First-principles data

antimony(III) sulfide (Sb2S3) [C2/m], V_S^× (2-fold site), Sb-rich limit, 30-atom supercell / SevenNet-0 (machine-learned potential) (remark: doubtful: it includes the strain energy of another functional's geometry) / energy of formation 0.42 eV
Al3 As5 Ga2 [I-4m2], (100) surface, film 8.1 angstroms in thickness / rSCAN / CBM depth below vacuum 4.12 eV
C11b CuZr2, (110) surface, film 6.8 angstroms in thickness / GGA-PBEsol / work function φ 3.91 eV
Se8 Sn3 Ta1 [P2/m], sheet, layer count 2 / r2SCAN+rVV10 / DOS within ~0.2 eV of EF 0.151 states/eV per atom
As1 Ga4 Sb3 [R3m], Si_As, 1 in every 4 substituted / PBE+D3(BJ) (remark: doubtful) / DOS within ~0.4 eV of EF 0.123 states/eV per atom
potassium fluoride (KF) [Fm-3m], (110) surface, film 20.6 angstroms in thickness / PET-OMat-S (machine-learned potential) / surface energy γ 0.40 J/m^2
Hf1 Se8 Ti2 Zr1 [P2/m], sheet, 1-layer-thick film / PBE+D3(BJ) / mean NN distance 2.590 Å / geometric thickness (center to center of the outermost atoms) 3.214 Å / a-axis lattice constant 3.619 Å / lattice parameter b 12.54 Å
Cd3 Mg4 Te8 Zn1 [R3m] / GGA-PBEsol / electron effective mass m* 0.11 m_0
MgZnO2 [R-3m], F substituting for O, 1 in 14 / LAK (remark: doubtful: it includes the strain energy of another functional's geometry) / substitution energy 1.45 eV
HfZrO4 [P21/m], neutral Zr vacancy, 24-atom cell, from the pure elements / GGA-PBEsol / energy of formation 16.80 eV
platinum (Pt) [Fm-3m] / r2SCAN+rVV10 (remark: doubtful) / DOS within ~0.4 eV of EF 1.441 states/eV per atom
Al2 As3 Ga1 [P3m1], (11-20) surface, film 10.0 angstroms in thickness / GGA-PBE / CBM depth below vacuum 4.45 eV
tetragonal rutile vanadium(IV) oxide, (001) surface, film 7.0 angstroms in thickness / DFT-LDA / net magnetization 0.11 μB/atom
Cd2 Mg1 Te4 Zn1 [I-4], Au_Cd (site 2 of 2), 1 in every 8 substituted / rev-vdW-DF2 (remark: doubtful: it includes the strain energy of another functional's geometry) / substitution energy 1.51 eV
Ge5 Si4 Sn1 [Cm], Bi_Si (site 4 of 4), 1 in every 12 substituted / r²SCAN / substitution energy 1.36 eV
Hf1 N2 Zr1 [Pmmn] / r²SCAN / DOS within ~0.2 eV of EF 0.250 states/eV per atom
B2 Fe3 Mn1 [Fmm2] / PET-OMat-S (machine-learned potential) / shear modulus (VRH average) 125.8 GPa / polycrystalline Young's modulus (Hill) 297.1 GPa / νH 0.181 / longitudinal sound velocity vl (polycrystalline) 6.567 km s⁻¹ / polycrystalline shear wave velocity 4.098 km s⁻¹ / Debye characteristic temperature from elastic data 645.8 K
rock-salt SrO [Fm-3m], (110) surface, 9.1 Å film / GGA-PBEsol / surface energy γ 1.29 J/m^2
Al2 Ga1 N3 [P3m1], C_N (next to 4 Al), 1 in every 12 substituted / revPBE (remark: doubtful: the moment doesn't fit the electron count, so bands are partly filled on this k-mesh) / total spin moment ms of the cell 0.772 μB / largest local magnetic moment (spin contribution) 0.142 μB
alpha-titanium nitride bromide, V_Ti^×, vs. pure elements, 24 atoms/cell / SevenNet-0+D3(BJ) (machine-learned potential) / energy of formation 8.63 eV
Pb2BiSbS6 [C2/m] / GGA-PBE / density 5.870 g/cm³ / mean NN distance 2.648 Å / a-axis lattice constant 12.12 Å / lattice parameter b 7.171 Å / unit cell dimension c 7.293 Å / conventional-cell β 123.2 deg
Mo1 N4 Zr3 [P-6m2] / GGA-PBE / a-axis lattice constant 3.108 Å / unit cell dimension c 11.05 Å / density 7.646 g/cm³ / mean NN distance 2.239 Å / shortest interatomic distance 2.203 Å
dinickel germanide (Ni2Ge) [P6_3/mmc], (11-20) surface, film 7.9 angstroms in thickness / PW91 / DOS within ~0.2 eV of EF 0.679 states/eV per atom
ZB indium monophosphide / SevenNet-0 (machine-learned potential) / shear modulus (VRH average) 31.05 GPa / polycrystalline Young's modulus (Hill) 79.12 GPa / elastic stiffness constant C11 94.87 GPa / elastic stiffness constant C12 40.18 GPa / elastic stiffness constant C44 33.79 GPa / νH 0.274 [experiment: shear modulus 34.3 GPa (isotropic average of measured elastic constants), Young's modulus 86 GPa, C11 102.2 GPa (zinc-blende, single crystal, 298 K, average of three measurements, ultrasound velocity), C12 57.6 GPa (cubic ZnS structure), C44 46 GPa, Poisson's ratio 0.292 (isotropic average of measured elastic constants)]
Ge1 Hf1 O8 Si2 [P-1] / GGA-PBE (remark: doubtful: it includes the strain energy of another functional's geometry) / energy of mixing ΔE_mix (reference states: Si3GeO8 and Hf3GeO8, both in space group C2/m) 74.44 meV per atom
Mn3Si [Fm-3m], (110) surface, 6.0 Å film / GGA-PBE / work function φ 4.63 eV
Bi1 Sb1 Se2 Te1 [R3m] / PBE+D3(BJ) / directionally averaged hole effective mass (harmonic mean) 0.123 m_0
C2 Si1 Sn1 [P3m1] / HSE / computed largest energy gap near the Fermi level 1.598 eV / computed HOMO-LUMO energy gap ΔEHL 1.598 eV
Mo1 S2 Se2 W1 [P-6m2], S_Mo^×, 24 atoms per supercell / PBE+D3(BJ) / average outward displacement of the defect's nearest neighbors 0.041 Å / maximum host-atom displacement Δr_max 0.097 Å
Ge4STeSe2, sheet / DFT-LDA (remark: doubtful) / CBM depth below vacuum 3.51 eV
zinc-blende aluminium antimonide, (110) surface, film 8.8 angstroms in thickness / HSE06@PBE / ionisation energy 5.17 eV [experiment: ionisation energy 5.15 eV (single crystal, (110) face, photoelectric threshold)]
Hf1 Se1 Te1 [P3m1], sheet, layer count 2 / rev-vdW-DF2 / DOS within ~0.2 eV of EF 0.185 states/eV per atom